Q: What does r2SCAN+rVV10 give for Li2HgSiTe4 [I-42m] (face: (0 0 1)) (remark: with most of the surface rearranged)?
A: The {001} Wulff area fraction is 24 %.

Task: estimate the GGA-PBEsol result for Ba4Zr4Al14Te [P2/m].
Answer: net spin moment 0.00 μB/atom

Task: estimate the r²SCAN result for a neutral N vacancy in CaBe8C3N2 [P-3m1] (N-rich).
Answer: formation energy 4.88 eV

Task: estimate the r²SCAN result for HfCo2Zn [Fm-3m].
Answer: maximum atomic magnetic moment μ_max 1.18 Bohr magnetons, magnetization 0.00 T, abs(P(EF)) 0.00 % and energy change from FM to the most stable non-FM ordering -68 meV per magnetic atom

Q: What does GGA-PBEsol give for Cu2NiAl(001) [I4/mmm] (spin-paired calculation)?
A: The surface energy γ is 1.84 J/m².

Task: estimate the HSE result for CaBe2N2 [I4/mcm].
Answer: computed minimum direct band gap 2.78 eV

Q: What does r2SCAN+rVV10 give for Ti2SiTe2(0001) [R-3m]?
A: The surface energy γ is 0.23 J/m².

Task: estimate the r2SCAN+rVV10 result for GdO2 [C2/m].
Answer: maximum atomic magnetic moment μ_max 6.85 Bohr magnetons, magnetization 0.00 T and energy change from FM to the most stable non-FM ordering -3 meV per magnetic atom

Task: estimate the r2SCAN+rVV10 result for KLi4Ti4Ga6(001) [P4/mmm].
Answer: electron work function 2.13 eV

Task: estimate the r²SCAN result for NaZrPd6 [P4/mmm].
Answer: shear modulus μ 49 GPa and E 131 GPa

Q: What does r2SCAN+rVV10 give for Ca2MgCdS4 [P4/mmm]?
A: The computed bandgap is 0.88 eV.

Q: What does GGA-PBEsol give for R8 Sn [R-3]?
A: The atomic volume is 30.2 Å3/atom.
In experiments on Sn (I41/amd), the volume is 27.06 Å³/atom (298 K, diffraction).

Q: What does HSE give for Li10Mg(PO4)4 [Pm]?
A: The ΔEf is -2.51 eV/atom.

Task: estimate the r²SCAN result for BaScHf3Ta2Sb3S18 [P321].
Answer: ΔEf -1.29 eV/atom

Task: estimate the r²SCAN result for Sr2Ni3 [R-3m] (remark: the magnetic order is undecided).
Answer: maximum atomic magnetic moment μ_max 0.38 Bohr magnetons, magnetization 0.05 T, abs(P(EF)) 35 % and energy change from FM to the most stable non-FM ordering 1 meV per magnetic atom

Task: estimate the HSEsol result for LiCaAlN2 [P2/m].
Answer: computed minimum direct band gap 3.22 eV, mass per unit volume 3.06 g/cc and energy relative to competing phases 45 meV per atom